crystal & space group & experimental value & method & calculated E$_g$ [eV] \\
\hline
InAlSiSe$_4$ & #82 & - & HSE06 hybrid DFT & 2.13 \\
tetragonal Ruddlesden-Popper Sr$_3$Hf$_2$O$_7$ & - & - & HSE06 hybrid DFT & 5.27 \\
Ta$_4$C$_3$N & #194 & - & r2SCAN meta-GGA & 0.00 \\
BiAlIrO$_6$ & #149 & - & HSE06 hybrid DFT & 0.87 \\
La$_2$Ni$_8$Zn$_9$ & #166 & - & r2SCAN meta-GGA & 0.00 \\
Fr2NaAcCl6 & R-3 & - & HSE06 hybrid DFT & 6.21 \\
InBr & Cmcm & band gap 2.13 eV (an indirect exciton gap, at 2 K, by wavelength-modulated absorption, on a single crystal) & DD-r2SCANH with spin-orbit coupling & 1.51 \\
diiron arsenide & #62 & Fe2As (P4/nmm): band gap 0 eV (metallic, no gap) & r2SCAN meta-GGA & 0.00 \\